Calculations on Hf7AlN2 in Fm-3m with hybrid DFT (HSE06) yield an average volume per atom of 17.7 Å³/atom.
With MACE-MPA-0 (machine-learned potential), we obtain for trinickel disulfide in No. 63 an average volume per atom of 12.2 Å³/atom. In experiments on Ni3S2 (R32), the volume is 13.60 Å³/atom (diffraction).
Calculations on C₁₀H₁₄O₄Pt in No. 2 (under 4 GPa) with r2SCAN+D3(BJ) yield an average volume per atom of 7.7 Å³/atom. In the lab, C10H14O4Pt (P-1) at ambient pressure shows a volume of 9.54 Å³/atom (200 K, diffraction).
Calculations on Ca6Cd2N in Fm-3m with PET-OMat-S (machine-learned potential) yield an average volume per atom of 29.0 Å³/atom.
With hybrid DFT (HSE06), we obtain for Al₂Cu₂InSc₂Sn in No. 65 an average volume per atom of 18.1 Å³/atom.
With DFT (r2SCAN), we obtain for Cl₂Fe₂O₄Pb₃ in No. 139 an average volume per atom of 16.8 Å³/atom.
Calculations on Mg2HfTiN4 in P1 with DFT (r2SCAN) yield an average volume per atom of 10.5 Å³/atom.
Calculations on FeHf₃ in No. 123 with DFT-PBEsol yield an average volume per atom of 18.0 Å³/atom.
With DFT-PBEsol, we obtain for Ba₂OSe in No. 129 an average volume per atom of 29.0 Å³/atom.
With SevenNet-l3i5 (machine-learned potential), we obtain for CGePb in No. 46 (under 9 GPa) an average volume per atom of 17.5 Å³/atom.
Calculations on CH₃N₃O₂S in No. 2 (under 0.5 GPa) with rVV10 yield an average volume per atom of 10.8 Å³/atom. In experiments on CH3N3O2S (P-1) at ambient pressure, the volume is 11.45 Å³/atom (120 K, diffraction).
With DFT (r2SCAN), we obtain for CsNa₂SSe₃Ta in No. 8 an average volume per atom of 32.2 Å³/atom.